Simulation summary

Formula & Symmetry & Case & Method & Calculated min. direct gap [eV] & experiment \\
\hline
RbSnH & P21/m, #11 & on the lattice of KSnH & HSE06 & 1.077 & - \\
Cs2NaGaF6 & Fm-3m, #225 & - & MS2 & 6.428 & - \\
LiTaRuGe & F-43m, #216 & - & LDA & 1.607 & - \\
Mg3S2Se & Immm, #71 & - & r²SCAN0 & 4.382 & - \\
Y2Sc3In2N7 & R3m, #160 & -3% biaxial strain in the (0001) plane & DD-PBE0 & 1.754 & - \\
Mg2SeTe & R3m, #160 & -1.2% biaxial strain in the (0001) plane & optB86b-vdW & 1.718 & - \\
Mg3Cd2ZnTe6 & P3m1 & - & optB86b-vdW & 0.991 & - \\
Al5As2Sb3 & I-4m2, #119 & on the lattice of Ga5As2Sb3 & HSE06 & 1.686 & - \\
Rb3K3Hg3Te2Se & Imm2, #44 & at 4 GPa & HSE06 & 2.600 & - \\
BaNb2O6 & C2/m & -0.8% uniaxial strain along [001] & GW (G0W0 from r²SCAN) & 5.617 & unstrained BaNb2O6 (C2221): band gap 3.84 eV (powder, diffuse reflectance) \\
chalcopyrite zinc tin arsenide & I-42d, #122 & +1% biaxial strain in the (001) plane, other dimensions held & GW (G0W0 from HSE06) & 0.629 & unstrained ZnSnAs2 (I-42d): band gap 0.73 eV \\
CsLiSnBr4Cl2 & C2, #5 & - & HSE06 & 3.420 & - \\
AlBiO3 & C2/m & - & HSE06 & 4.257 & - \\
BeCdSeTe & Pmm2 & +1.5% uniaxial strain along [001], other dimensions held & PBEsol0 & 2.330 & - \\
HfSnO4 & Cmmm, #65 & +1% biaxial strain in the (001) plane & DD-r²SCANH & 4.945 & - \\
GeSi2 & I41/amd, #141 & +0.8% biaxial strain in the (001) plane & HSE06 & 0.943 & - \\